Al4HfTiO10 in Amm2, #38 was studied in SevenNet-l3i5 (machine-learned potential), where its atomic volume equals 11 Å^3/atom. Al5N2As3 in R3m, #160 was studied in rev-vdW-DF2, where its atomic volume equals 18 Å^3/atom. Mg2Te3O in P21, #4 was studied in DFT (LDA), where its atomic volume equals 25 Å^3/atom. Within DFT-PBEsol, ScZr3Al2 in P-4m2, #115 is found to have an atomic volume of 21 Å^3/atom. Within BEEF-vdW, stannite-type Cu2CdSiTe4 is found to have an atomic volume of 30 Å^3/atom. Ru2CuAl in Fm-3m was studied in DFT-PBEsol, where its atomic volume equals 13 Å^3/atom. Within DFT-r2SCAN, Na3InI2Cl4 in P-1 (+1% biaxial strain in the (001) plane) is found to have an atomic volume of 30 Å^3/atom. chalcopyrite copper aluminum ditelluride was studied in MACE-MPA-0+D3(BJ) (machine-learned potential), where its atomic volume equals 27 Å^3/atom. Within DFT-PBEsol, Ag4SiGeSe5S in Cm, #8 is found to have an atomic volume of 24 Å^3/atom. Within DFT-r2SCAN, ordered GaP0.25As0.75 in I-42m, #121 is found to have an atomic volume of 22 Å^3/atom. Within DFT (LDA), L12 Ni3Fe in Pm-3m, #221 is found to have an atomic volume of 10 Å^3/atom. As measured, it has a volume of 11.14 Å³/atom (diffraction). Hf2NiSn3 in R-3m, #166 was studied in DFT-PBEsol, where its atomic volume equals 19 Å^3/atom.